- Co2FeAl (Fm-3m, #225), (001) biaxial strain, ε∥ = -3%, ε⊥ = 0: HISS density of states within about 0.2 eV of the Fermi level 0.277 states/eV per atom, spin polarisation near the Fermi level -8.63 %, largest spin moment on one atom 3.216 μB, energy relative to the unstrained cell 32.13 meV/atom, mean in-plane stress, positive in tension -11.05 GPa; vs experimental value: CoFe0.5Al0.5 (Pm-3m): ordered moment 2.68 μB (film, 10 nm, for Fe, 300 K, XMCD sum rules)